Computed values

According to r²SCAN + SOC, hole-type charge carriers in CuPt2S4 (P2/m, monoclinic) (remark: The undoped crystal's own electrons and holes change the coefficient by 10 μV/K or more up to 10¹⁹ per cm³ at 600 K and up to 10²⁰ at 900 K, and the second set's often at heavier doping and lower temperature too. Those values, of which some even have their sign reversed, hang on the gap, and on giving electrons and holes the same relaxation time. r2SCAN usually makes a gap too narrow. HSE06 gives these bands a gap of 0.98 eV) has a Seebeck coefficient at 600 K and a carrier concentration of 1e+18 cm⁻³ of -35 uV/K, a Seebeck coefficient at 600 K and a carrier concentration of 1e+19 cm⁻³ of 347 uV/K, a Seebeck coefficient at 600 K and a carrier concentration of 1e+20 cm⁻³ of 258 uV/K and a Seebeck coefficient at 600 K and a carrier concentration of 1e+21 cm⁻³ of 117 uV/K.
At the r²SCAN+rVV10 level, Ba2LaInS5 (Cmc2_1, orthorhombic) (T = 600 K) shows a lattice thermal conductivity along the a axis of 1.2 W m⁻¹ K⁻¹, a lattice contribution to the b-axis thermal conductivity of 0.45 W m⁻¹ K⁻¹ and a κ_L along c of 0.56 W m⁻¹ K⁻¹.
At the r²SCAN+U and HSE06 level, BaLaMnNbO6 (P1) shows an ε(0) of 32.1.
At the r²SCAN+rVV10 level, K2B2Se7 (C2/c, monoclinic) shows a square root of the per-axis mean-square displacement (MSD) of K at 0 K of 0.069 angstrom, a square root of the per-axis mean-square displacement (MSD) of B at 0 K of 0.061 angstrom and a square root of the per-axis mean-square displacement (MSD) of Se at 0 K of 0.048 angstrom.
At the r²SCAN + SOC level, hole-type charge carriers in BaMo2O4(PO4)2 (P2_1/c, monoclinic) (remark: The holes are so heavy that they may hop rather than move in bands, which the calculation assumes) shows a Seebeck coefficient at 600 K and a carrier concentration of 1e+18 cm⁻³ of 818 uV/K, a Seebeck coefficient at 600 K and a carrier concentration of 1e+19 cm⁻³ of 619 uV/K, a Seebeck coefficient at 600 K and a carrier concentration of 1e+20 cm⁻³ of 421 uV/K and a Seebeck coefficient at 600 K and a carrier concentration of 1e+21 cm⁻³ of 221 uV/K.
At the r²SCAN+U level, KBaMnO4 (Pnma, orthorhombic) shows a mean on-site interatomic force constant (IFC) for K of 33 N/m, a mean on-site interatomic force constant (IFC) for Ba of 102 N/m, a mean on-site interatomic force constant (IFC) for Mn of 690 N/m and a mean on-site interatomic force constant (IFC) for O of 205 N/m.
According to r2SCAN, ThTi2O6 (C2/c) has an RMS atomic displacement (Th, a axis, 298 K) of 0.062 angstrom, a root mean square displacement (RMSD) of Th along the crystallographic b axis at 298 K of 0.070 angstrom, an rms displacement of Th along c at 298 K of 0.065 angstrom, an RMS atomic displacement (Ti, a axis, 298 K) of 0.072 angstrom, a root mean square displacement (RMSD) of Ti along the crystallographic b axis at 298 K of 0.067 angstrom and an rms displacement of Ti along c at 298 K of 0.064 angstrom.
At the r2SCAN level, Gd2Be2GeO7 (P-42_1m, tetragonal) (T = 300 K) shows a third- to second-order force ratio F_3/F_2 in percent at classical thermal displacements of 15, a Γ_4ph as a percentage of Γ_total for heat-carrying phonons of 6 and a percentage contribution of tunneling to thermal conductivity of 7.
According to HSE06 + SOC, monoclinic cobalt diarsenide has an intrinsic carrier conc. (T = 300 K) of 7.6e+16 per cm³, an intrinsic carrier conc. (T = 600 K) of 4.6e+18 per cm³ and an intrinsic carrier conc. (T = 900 K) of 2.6e+19 per cm³.
At the r2SCAN level, Sr3GeO5 (P4/ncc) (at 600 K) shows a lattice thermal conductivity κ_L of 1.4 W m⁻¹ K⁻¹, a k_L (no isotope scattering) of 1.4 W m⁻¹ K⁻¹, a κ_L at 100 nm grain size of 1.4 W m⁻¹ K⁻¹, a lattice thermal diffusivity α_L of 0.57 mm²/s, a constant-volume volumetric heat capacity ρc_v of 2.53 MJ/(m³ K) and a heat-capacity-weighted anharmonic phonon linewidth as a percentage of frequency of 8.0.
According to HSE06 + SOC, hole-type charge carriers in ordered Cd0.25Zn0.75Te (P-43m, cubic) has a (S²σ/τ)_max at room temperature of 5.8 ×10¹⁰ W/(m K² s), a (S²σ/τ)_max at T = 600 K of 16 ×10¹⁰ W/(m K² s) and a (S²σ/τ)_max at T = 900 K of 31 ×10¹⁰ W/(m K² s).
At the r²SCAN+rVV10 level, CrPS4 (C2/m) (remark: without LO-TO splitting) shows a highest optical phonon frequency at Γ of 603 cm^-1. As measured, it has a highest zone-centre phonon of 610 cm⁻¹ (single crystal, Raman scattering at room temperature).
At the r2SCAN level, dysprosium sesquisulfide (Pnma, orthorhombic) shows a square root of the per-axis mean-square displacement (MSD) of Dy at 298 K of 0.078 angstrom and a square root of the per-axis mean-square displacement (MSD) of S at 298 K of 0.081 angstrom.
At the r2SCAN level, AlRuO4 (P21/c) (at 300 K) shows a median MFP of heat-carrying phonons of 66 nm, a median group velocity of heat-carrying phonons of 4.5 km/s and a median lifetime of heat-carrying phonons of 14 ps.
According to HSE06 + SOC, BaAu2SnSeS3 (P1, triclinic) has an intrinsic electrical conductivity in the most conductive direction divided by the relaxation time at 900 K of 0.00068 ×10¹⁸ per Ω m s, an undoped electrical conductivity over relaxation time along the second principal axis at 900 K of 0.00050 ×10¹⁸ per Ω m s and a smallest principal value of intrinsic σ/τ at 900 K of 0.00049 ×10¹⁸ per Ω m s.
At the r²SCAN+rVV10 and HSE06 level, Cu3(SeO3)2Cl2 (C2/m, monoclinic) shows an ε(0) of 13.4.
According to r2SCAN, Ti4C3N (Pm-3m, cubic) has a mean CLTE (100 K) of 1.8 ×10⁻⁶ K⁻¹, a mean CLTE (200 K) of 4.7 ×10⁻⁶ K⁻¹, a mean CLTE (300 K) of 6.4 ×10⁻⁶ K⁻¹, a mean CLTE (400 K) of 7.3 ×10⁻⁶ K⁻¹, a mean CLTE (500 K) of 7.8 ×10⁻⁶ K⁻¹ and a mean CLTE (700 K) of 8.3 ×10⁻⁶ K⁻¹.
According to r2SCAN, ordered NiGe0.125Si0.875 (P-1, triclinic) (T = 600 K) has a phonon frequency at 50% of cumulative κ_lat (grain size 100 nm) of 75 cm^-1 and a phonon frequency at 90% of cumulative κ_lat (grain size 100 nm) of 149 cm^-1.
According to r²SCAN+U, BaCrP2O7 (P-1, triclinic) (T = 300 K) has a third- to second-order force ratio F_3/F_2 in percent at classical thermal displacements of 13, a Γ_4ph as a percentage of Γ_total for heat-carrying phonons of 17 and a percentage contribution of tunneling to thermal conductivity of 13.
According to r²SCAN+U, Co3Sb4O6F6 (R3, rhombohedral) (T = 300 K) has a phonon frequency at 50% of cumulative κ_lat (grain size 100 nm) of 52 cm^-1 and a phonon frequency at 90% of cumulative κ_lat (grain size 100 nm) of 235 cm^-1.
According to r2SCAN, Sc3As2S (P-3m1, trigonal) has a phonon cutoff energy of 37 meV.
According to r²SCAN + SOC, BeCdSn2As4 (I-42m) (remark: The undoped crystal's own electrons and holes change the coefficient by 10 μV/K or more up to 10¹⁹ per cm³ at 600 K and up to 10²⁰ at 900 K, and the second set's often at heavier doping and lower temperature too. Those values, of which some even have their sign reversed, hang on the gap, and on giving electrons and holes the same relaxation time. r2SCAN usually makes a gap too narrow. HSE06 gives these bands a gap of 0.60 eV) has a relaxation-time-normalized electrical conductivity of the undoped crystal parallel to the a axis at room temperature of 0.0099 ×10¹⁸ per Ω m s, a relaxation-time-normalized electrical conductivity of the undoped crystal parallel to the a axis at 600 K of 0.37 ×10¹⁸ per Ω m s, a relaxation-time-normalized electrical conductivity of the undoped crystal parallel to the a axis at 900 K of 1.7 ×10¹⁸ per Ω m s, an intrinsic electrical conductivity in the c direction divided by the relaxation time at room temperature of 0.0083 ×10¹⁸ per Ω m s, an intrinsic electrical conductivity in the c direction divided by the relaxation time at 600 K of 0.32 ×10¹⁸ per Ω m s and an intrinsic electrical conductivity in the c direction divided by the relaxation time at 900 K of 1.4 ×10¹⁸ per Ω m s.
At the r2SCAN level, AlTi4N3 (P63/mmc) (remark: may be too low, without LO-TO splitting) shows a high-frequency edge of the phonon DOS of 633 cm^-1.
At the r²SCAN+rVV10 and r²SCAN level, Cu2CrS4 (I-42m, tetragonal) shows a C11 of 122 GPa, a C12 of 20.0 GPa, a C13 of 13.9 GPa, a C33 of 32.8 GPa, a C44 of 13.0 GPa and a C66 of 24.1 GPa.
At the r²SCAN+rVV10 and r²SCAN level, yttrium oxide nitrate (Pcca, orthorhombic) shows a centre of the most intense infrared absorption band of 1596 cm^-1, an I_IR of the strongest band of 983 km/mol, a combined IR intensity of all vibrational modes of 4143 km/mol and a highest longitudinal-optic (LO) polar mode frequency of 1665 cm^-1.
According to HSE06 + SOC, hole-type charge carriers in ZrPN3 (C2/c, monoclinic) has a Seebeck coefficient at 600 K and a carrier concentration of 1e+18 cm⁻³ of 655 uV/K, a Seebeck coefficient at 600 K and a carrier concentration of 1e+19 cm⁻³ of 457 uV/K, a Seebeck coefficient at 600 K and a carrier concentration of 1e+20 cm⁻³ of 264 uV/K and a Seebeck coefficient at 600 K and a carrier concentration of 1e+21 cm⁻³ of 100 uV/K.
According to HSE06 + SOC, electrons in the conduction band of ordered CuGaTe1.5Se0.5 (C2, monoclinic) has a maximum power factor per unit relaxation time (PF/τ) for Seebeck magnitudes ≥ 100 μV/K at room temperature of 3.8 ×10¹⁰ W/(m K² s), a maximum power factor per unit relaxation time (PF/τ) for Seebeck magnitudes ≥ 100 μV/K at 600 K of 18 ×10¹⁰ W/(m K² s) and a maximum power factor per unit relaxation time (PF/τ) for Seebeck magnitudes ≥ 100 μV/K at 900 K of 44 ×10¹⁰ W/(m K² s).
At the r²SCAN + SOC level, electrons in Y2CrO6 (C2/c) (remark: The electrons are so heavy that they may hop rather than move in bands, which the calculation assumes) shows a Seebeck coefficient at 600 K and a carrier concentration of 1e+18 cm⁻³ of -810 uV/K, a Seebeck coefficient at 600 K and a carrier concentration of 1e+19 cm⁻³ of -612 uV/K, a Seebeck coefficient at 600 K and a carrier concentration of 1e+20 cm⁻³ of -414 uV/K and a Seebeck coefficient at 600 K and a carrier concentration of 1e+21 cm⁻³ of -222 uV/K.
According to r2SCAN, barium tellurate (P2_1/c, monoclinic) (T = 600 K) has a lattice thermal conductivity κ_L of 1.2 W m⁻¹ K⁻¹, a k_L (no isotope scattering) of 1.2 W m⁻¹ K⁻¹, a κ_L at 100 nm grain size of 1.0 W m⁻¹ K⁻¹, a lattice thermal diffusivity α_L of 0.52 mm²/s, a constant-volume volumetric heat capacity ρc_v of 2.26 MJ/(m³ K) and a heat-capacity-weighted anharmonic phonon linewidth as a percentage of frequency of 3.9.
According to r²SCAN + SOC, hole-type charge carriers in Al5C3N (P6_3mc, hexagonal) (remark: The undoped crystal's own electrons and holes change the coefficient by 10 μV/K or more up to 10¹⁸ per cm³ at 900 K, and the second set's often at heavier doping and lower temperature too. Those values hang on the gap, and on giving electrons and holes the same relaxation time. r2SCAN usually makes a gap too narrow. HSE06 gives these bands a gap of 1.62 eV) has a Seebeck coefficient at 900 K and a carrier concentration of 1e+18 cm⁻³ of 540 uV/K, a Seebeck coefficient at 900 K and a carrier concentration of 1e+19 cm⁻³ of 552 uV/K, a Seebeck coefficient at 900 K and a carrier concentration of 1e+20 cm⁻³ of 356 uV/K and a Seebeck coefficient at 900 K and a carrier concentration of 1e+21 cm⁻³ of 156 uV/K.
According to r²SCAN + SOC, Ca2GaGeP (P21/m) (remark: The undoped crystal's own electrons and holes change the coefficient by 10 μV/K or more up to 10¹⁹ per cm³ at 300 K, up to 10¹⁹ at 600 K and up to 10²⁰ at 900 K, and the second set's often at heavier doping and lower temperature too. Those values hang on the gap, and on giving electrons and holes the same relaxation time. r2SCAN usually makes a gap too narrow. HSE06 gives these bands a gap of 0.34 eV) has a thermoelectric power of the undoped crystal at room temperature of 46 uV/K, a thermoelectric power of the undoped crystal at 600 K of 37 uV/K and a thermoelectric power of the undoped crystal at 900 K of 36 uV/K.
At the r2SCAN level, LaV2Al20 (Fd-3m, cubic) shows a rate of change of the top mode's frequency with pressure of 6.8 cm-1/GPa, a −∂ln ν/∂ln V for the topmost phonon mode of 1.55, a minimum Grüneisen coefficient of vibrational modes with wavenumbers of at least 50 cm-1 of 0.3 and an elastic bulk modulus of 98 GPa.